Calculated properties

| compound | symmetry | case | experiment | functional | remark | result |
|---|---|---|---|---|---|---|
| B1 potassium chloride | - | - | shear modulus 10.5 GPa (treated as isotropic solid), Young's modulus 23 GPa (polycrystal, 298 K), Poisson's ratio 0.277 (isotropic average of measured elastic constants), C11 40.69 GPa (cubic, single crystal, 298 K), C12 6.9 GPa (295 K) | DFT (LDA) | - | polycrystalline shear modulus G 11.8 GPa; polycrystalline elastic modulus E 30.5 GPa; aggregate Poisson's ratio 0.291; second-order elastic constant C$_{11}$ 59.4 GPa; second-order elastic constant C$_{12}$ 6.8 GPa; second-order elastic constant C$_{13}$ 6.8 GPa |
| vacancy-ordered layered perovskite cesium bismuth bromide | - | r2SCAN+rVV10 optimized structure | band gap 2.56 eV (undoped) | an optimally tuned hybrid with spin-orbit coupling | - | computed E$_{g}$ (direct) 3.32 eV |
| SmCrO3 | Pnma | - | - | HSE06+D3 | 4f levels left out | computed E$_{g}$ (direct) 4.51 eV |
| MnP-type nickel monosilicide | - | - | - | DFT (LDA) | - | second-order elastic constant C$_{33}$ 257 GPa; second-order elastic constant C$_{44}$ 122 GPa; second-order elastic constant C$_{66}$ 147 GPa |
| CsInCl3 | I4/m | - | - | DFT (LDA) | - | formation enthalpy -1.6 eV per atom |
| C14 Mn$_{2}$Nb | - | - | - | DFT (PBE) | - | cell volume per atom 13 A^3/atom |
| nickel orthovanadate (Ni$_{3}$V$_{2}$O$_{8}$) | Cmce | - | ordered moment 2.4 μB (single crystal, for Ni, 0.1 K, single-crystal neutron diffraction) | BEEF-vdW | - | spin contribution to the Ni magnetic moment 1.52 μB |
| MnP-type palladium monogermanide | Pnma | - | - | optB86b-vdW | - | formation enthalpy -0.5 eV per atom |
| pyrite-type osmium ditelluride | - | - | - | HSEsol | - | computed E$_{g}$ (direct) 0.59 eV |
| ZrGeTe$_{4}$ | Cmc2$_{1}$ | r2SCAN+rVV10 optimized structure | band gap 0.5 eV (photoresponse onset) | PBEsol with ACBN0's U's | - | computed band gap 0.4 eV |
| CdCl2 | R-3m | - | formation enthalpy -391.5 kJ/mol (298 K) | revPBE+D3 | - | formation enthalpy -1.2 eV per atom |
| zirconium dodecaboride (ZrB$_{12}$) | Fm-3m | - | a = 7.408 Å | HSE06+D3 | - | unit cell dimension a 7.310 Å |
| Rb2ZrF6 | P-3m1 | - | - | vdW-DF-cx | - | computed band gap 7.0 eV |
| tetragonal lead titanate | P4mm | - | a = 3.897 Å (tetragonal perovskite, ceramic, X-ray diffraction) | DFT (PBEsol) | - | unit cell dimension a 3.858 Å; lattice constant c 4.273 Å |
| NaCl-type rubidium iodide | - | - | static permittivity 4.93 (NaCl structure, 300 K) | RPBE | - | static dielectric constant ε$_{0}$ 7 |
| Rb$_{3}$Sb$_{2}$Br$_{9}$ | P-3m1 | r2SCAN+rVV10 optimized structure | optical gap 2.48 eV (at an unstated temperature) | evGW0 | - | computed E$_{g}$ (direct) 3.29 eV |
| alpha-cesium chloride | - | - | static permittivity 7.2 | DFT (LDA) | - | static dielectric constant ε$_{0}$ 7 |
| tongbaite (chrome carbide) | - | - | - | r2SCAN0 | in its own antiferromagnetic order | total magnetic moment per atom 0.0 μ_B/atom |
| AgVO$_{8}$I$_{2}$ | Pccn | - | - | hybrid DFT (HSE06) | - | computed band gap 3.0 eV |
| Ti$_{4}$AlN$_{3}$ MAX phase | - | - | - | r2SCAN+rVV10 | - | formation enthalpy -1.7 eV per atom |
| barium zinc tungstate (Ba$_{2}$ZnWO$_{6}$) | Fm-3m | - | - | revPBE | - | computed band gap 3.1 eV |
| Gd$_{2}$Ba$_{3}$P$_{4}$S$_{16}$ | Pbcn | with r2SCAN cell and atomic positions | - | r2SCANh | - | computed band gap 3.4 eV |
| Cd$_{2}$SrSb$_{2}$ | P-3m1 | - | a = 4.709, c = 7.822 Å (diffraction) | DFT (LDA) | - | unit cell dimension a 4.645 Å; lattice constant c 7.622 Å |
| orthorhombic praseodymium scandate | - | - | PrScO3 (Pnma): refractive index 2.15 (film, at 400 nm, ellipsometry) | DFT (LDA) | of the electrons alone, at long wavelengths | n 2.24; linear birefringence 0.0578 |
| HgBaS$_{2}$ | Pmc2$_{1}$ | - | volume 27.86 Å³/atom (296 K, diffraction) | MS2 | - | cell volume per atom 28 A^3/atom |
| SnMnPd$_{2}$ | Fm-3m | - | a = 6.383 Å (L2_1) | DFT (PBEsol) | - | unit cell dimension a 6.320 Å |
| scheelite-type calcium molybdate | I4$_{1}$/a | with r2SCAN cell and atomic positions | band gap 4.5 eV (tetragonal scheelite, single crystal, optical absorption) | an optimally tuned hybrid with spin-orbit coupling | - | computed E$_{g}$ (direct) 5.61 eV |
| PrRu4P12 | Im-3 | - | - | BLYP | - | cell volume per atom 17 A^3/atom |
| BaV$_{2}$O$_{8}$Se | Pnma | - | - | DFT (r2SCAN) | - | formation enthalpy -2.3 eV per atom |
| diamond cubic silicon | - | - | longitudinal speed of sound 9 km/s (anisotropic), transverse speed of sound 5.84 km/s (approximate), Debye temperature 645 K (cubic, single crystal) | optB88-vdW | - | sound velocity, longitudinal 8.71 km/s; transverse acoustic velocity 5.28 km/s; θ$_{D}$ 633 K |
| spinel cadmium chromite | - | - | highest zone-centre phonon 647 cm⁻¹ (cubic spinel, single crystal, 290 K, Raman scattering) | revPBE | without LO-TO splitting | highest optical phonon frequency at Γ 630 1/cm |
| β-RuP4 | P-1 | - | volume 15.44 Å³/atom (diffraction) | DFT (r2SCAN) | - | cell volume per atom 16 A^3/atom |